Computed values

r2SCAN+rVV10 run on GeP (space group R3m) finished: calculated band gap = 0.00 eV; vs observed: GeP (C2/m): band gap = 0.9 eV
r2SCAN+U run on zircon-type VCeO₄ finished: largest spin moment within a sphere = 0.91 μB
r2SCAN+U run on cubic Cu₂O₄Se finished: energy above hull = 2 meV/atom, density = 5.03 g/cm³
r2SCAN run on RhCa₂Si₃ (space group Fmmm) finished: width of hyperbolic range = 0.50 eV, mean interband ε2 from 800 to 2500 nm = 27
r2SCAN run on Be₉Tc₂Sc (space group P6₃/mmc) finished: plasma frequency = 3.17 eV, rms Fermi velocity = 4.22 ×10⁵ m/s, resistivity times mean free path = 21.8 ×10⁻¹⁶ Ω m², lowest plasma frequency = 3.13 eV, highest plasma frequency = 3.25 eV, resistivity times mean free path along best axis = 21.1 ×10⁻¹⁶ Ω m²
r2SCAN run on CsClF₆ (space group R3̄m) finished: mean electron effective mass = 3.30 m_e
r2SCAN run on LaNiCuSn2 (space group P4/nmm) finished: quadrupole coupling size (Ni) = 6.57 MHz, highest NQR line (Ni) = 3.28 MHz, field gradient Vzz (Cu) = -1.55 ×10²¹ V/m², field gradient's asymmetry (Cu) = 0.00, quadrupole coupling size (Cu) = 8.23 MHz, highest NQR line (Cu) = 4.12 MHz
HSE06 run on UAuRbSe₃ (space group Cmcm) finished: calculated least direct gap = 2.11 eV